C18H12O4S4 (P-1): theory against experiment

### Volume
| source | value | notes |
|---|---|---|
| r2SCAN+rVV10 | 10.64 Å³/atom | calculated |
| expt. | 11.15 Å³/atom | 170 K, diffraction |